La$_3$ZrSb$_5$ in P6$_3$/mcm / r2SCAN+rVV10 / calculated density: 7.22 g cm⁻³ / E$_{compound}$ − E$_{competing}$ phases: -14 meV/atom / energy of cohesion: 4.85 eV atom⁻¹ / DOS(E$_F$): 0.35 per eV per atom
PtSbAs in Pnma, (011) surface / r2SCAN meta-GGA / electron work function: 4.98 eV
CaPd$_2$As$_2$ in I4/mmm / r2SCAN meta-GGA / modulus of elasticity in shear: 31 GPa / modulus of elasticity: 83 GPa
LiHg30CmSe8S24 in Cm / r2SCAN+rVV10 / calculated density: 7.58 g cm⁻³ / E$_{compound}$ − E$_{competing}$ phases: 58 meV/atom / energy of cohesion: 2.23 eV atom⁻¹
Sc$_8$C$_5$F$_3$ in P$\bar{4}$m2 / DFT (PBEsol) / formation energy from the elements: -1.44 eV atom⁻¹
BaTb2S4 in Pnma / r2SCAN meta-GGA / calculated density: 5.32 g cm⁻³ / E$_{compound}$ − E$_{competing}$ phases: -71 meV/atom [observed: density = 5.32 g/cm³ (CaFe2O4 type, X-ray density)]
PdP$_4$F$_{12}$ in I$\bar{4}$3m, (110) slab / r2SCAN+rVV10 / E$_{vac}$ − E$_{VBM}$: 6.94 eV
Ru2HfSi in Fm-3m, (110) surface / r2SCAN meta-GGA / electron work function: 4.18 eV
Ba2Cu2ThS5 in C2/m / HSE06 hybrid DFT / theoretical bandgap: 1.74 eV [observed: band gap = 1.86 eV (single crystal, single-crystal optical measurement)]
PbBi2CdMn4Al2O16 in Pm / r2SCAN+rVV10 / volume: 11.9 A^3/atom
CuIrTe$_2$ in Pnnm, (101) slab / r2SCAN+rVV10 / electron work function: 4.83 eV
Ca2ZrO3 in P63/mmc / r2SCAN meta-GGA / formation energy from the elements: -3.04 eV atom⁻¹
Ta6Ni30Cu6TlTe6 in Cmmm / r2SCAN+rVV10 / volume: 14.8 A^3/atom
MoAlB MAB phase / r2SCAN+rVV10 / volume: 11.5 A^3/atom [observed: volume = 11.61 Å³/atom (diffraction)]
CuZn$_2$O$_3$ in Imm2 / r2SCAN meta-GGA / modulus of elasticity in shear: 40 GPa / modulus of elasticity: 107 GPa
Sr$_{19}$O$_{18}$(O$_2$)$_2$ in P4/mmm / r2SCAN meta-GGA / mean specific surface energy of the Wulff polyhedron: 0.32 J/m^2 / Wulff area fraction of the main facet family: 62 % / flatness of the equilibrium crystal shape: 3.21 / elongation of the Wulff polyhedron: 1 / sphericity of the Wulff shape: 0.68 / formation energy E$_f$ of 5 nm NPs: -2.670 eV atom⁻¹